Crystal, Symmetry, Case, expt., Theory, Remark, Result
CaMg2SbAs, P3m1, -, -, LDA, -, theoretical lowest direct bandgap 1.086 eV
ordered Hg0.5Mg0.5Se, "Pmc2_1, orthorhombic", +3.6% biaxial (001) strain at constant perpendicular cell length, -, r2SCAN0, -, theoretical bandgap 2.25 eV
Pd, Fm-3m, +2.4% uniaxial strain along [110], unstrained Pd (Fm-3m): density 12.02 g/cm³ (wrought metal), r2SCAN, -, density ρ 11.79 g/cm^3; mean nearest-neighbour (NN) spacing 2.754 Å; distance from palladium to the closest atom in its first coordination shell 2.754 Å; longest center-to-vertex distance in the Pd coordination polyhedron 2.830 Å; avg. transverse strain εT -0.945 %
indium(I) iodide, "Cmcm, orthorhombic", -, volume 37.20 Å³/atom (diffraction), HSE06, -, V/N 38.6 A^3/atom
Be2 Mg2 S1 Te3, "Pmm2, orthorhombic", -, -, MS-PBEl, -, average electron effective mass 0.38 m_e
V-Ru-Pd-Au compound VRuPdAu, "Pmmm, orthorhombic", -, -, r2SCAN, doubtful, magnetization M 0.08 μB per atom
Ba2Te2SeS, P1, +2.4% biaxial strain in the (001) plane, -, HSE06, -, unit cell dimension a 5.315 Å; lattice parameter b 5.799 Å; c-axis lattice parameter 8.622 Å; density ρ 4.694 g/cm^3; mean nearest-neighbour (NN) spacing 2.795 Å; distance from barium to the closest atom in its first coordination shell 3.313 Å
V3N, P6322, -, -, PBEsol+DMFT, -, largest screened d-shell local moment in the paramagnetic phase 0.262 μ_B; largest instantaneous d-shell moment m_inst 1.866 μ_B; quasiparticle mass renormalization 1.357
cesium lithium cadmium sulfide (CsLiCdS2), "P3m1, trigonal", -, -, r2SCAN, -, "lattice thermal conductivity at 300 K, averaged over x, y and z 2.333 W/m-K; lattice thermal conductivity κ⊥ (normal to c) at 300 K 2.365 W/m-K; c-axis phonon thermal conductivity κph at T = 300 K 2.268 W/m-K; directionally averaged lattice thermal conductivity at 300 K without isotope scattering 2.345 W/m-K"
titanium zirconium carbide (Ti4ZrC4), "I4/m, tetragonal", -, -, PBEsol, -, V/N 11.6 A^3/atom
dehydroxylated pyrophyllite (Al2Si4O11), -, +2.25% biaxial (001) strain at constant perpendicular cell length, -, SevenNet-0+D3(BJ) (machine-learned potential), -, frequency of the lowest Γ-point optical mode (negative values denote imaginary frequencies) 83.03 1/cm
YTi2TaO8, I-4m2, -, -, DD-RSH-CAM, -, theoretical bandgap 5.48 eV
Y-Ni-Ga compound YNi2Ga4, "I4/mmm, tetragonal", -, -, PBEsol, -, ρ(300 K) 47.1 micro-ohm cm
Rh-Fe compound Rh4Fe, "I4/m, tetragonal", -, -, PBEsol+SOC, not the ground state, average DOS within approximately ±0.2 eV of the Fermi level 1.279 states/eV per atom; maximum local spin moment 2.842 μ_B; largest orbital moment magnitude on any atom 0.071 μ_B
Al1 As4 B1 Ga1 In1, "Pm, monoclinic", P = 3 GPa, -, r2SCAN, without LO-TO splitting, ω_max(Γ) 588 1/cm
Cl2 I4 Rb2 Zr1, "C2/m, monoclinic", +1.5% biaxial (001) strain at constant perpendicular cell length, -, DD-r2SCANH+SOC, -, theoretical lowest direct bandgap 4.133 eV
Al2 Ga1 N2 P1, "Cm, monoclinic", ε_biax = +2.4% in the (100) plane, -, HSE06, -, theoretical bandgap 1.23 eV
titanium indium nitride (Ti2In2N), "R-3m, rhombohedral", -, -, r2SCAN+SOC, -, formation energy -0.94 eV atom⁻¹
As1 Cd1 P1 Si1, "I2_12_12_1, orthorhombic", lattice parameters set to MgSiPAs values, -, HSE06, -, theoretical lowest direct bandgap 1.686 eV
zinc-blende ZnSe, "F-43m, cubic", -, volume 22.55 Å³/atom (diffraction), r2SCAN, -, V/N 22.7 A^3/atom
CuSbAs2, I-42d, -, -, HSE06, -, formation energy 0.03 eV atom⁻¹
barium strontium tin sulfide (BaSrSn2S4), "P2/m, monoclinic", -, -, evGW0@r2SCAN, -, theoretical bandgap 1.84 eV
IrAl5, Pmmm, "+2.4% biaxial strain in the (010) plane, other dimensions held", -, PBEsol, -, average DOS within approximately ±0.2 eV of the Fermi level 0.370 states/eV per atom; strain energy 14.39 meV/atom; mean in-plane stress (negative in compression) 6.011 GPa
Ruddlesden–Popper Sr3Ti2O7, I4/mmm, -, -, r2SCAN, -, theoretical lowest direct bandgap 2.643 eV
scheelite-type yttrium orthovanadate, "I4_1/a, tetragonal", -2% strain applied along the [001] axis, "unstrained YVO4 (I41/amd): static permittivity 11.03 (polycrystal, microwave TE01δ resonator)", PBEsol, -, εs 16.5
hafnium tin oxide (HfSnO4), "I-4m2, tetragonal", -, -, PBEsol, doubtful: two programs disagree under PBEsol, c-axis phonon thermal conductivity κph at T = 300 K 10.45 W/m-K
molybdenum diphosphide, "Cmc2_1, orthorhombic", strained +4.5% in shear between [001] and [010], "unstrained MoP2 (orthorhombic Cmc21): band gap 0 eV (metallic, no gap)", HSE06, -, theoretical bandgap 0.00 eV
C2 Si1 Ti1, "P-4m2, tetragonal", -, -, HSE12s, -, theoretical lowest direct bandgap 1.031 eV
Cd2 K2 O1 Se2, "C2/m, monoclinic", ε_biax = -3% in the (010) plane, -, HSE06, -, V/N 24.7 A^3/atom
F6 Ga1 Ge1 Tl1, "P3, trigonal", -, -, PBEsol, doubtful, c-axis lattice parameter 5.730 Å
BeCdSn2P4, I-4, -, -, PBEsol, -, Debye temperature ΘD from the average sound velocity 344.9 K
barium strontium zirconium oxide (BaSr2Zr3O9), "P4/mmm, tetragonal", -, -, r2SCAN, -, average electron effective mass 0.52 m_e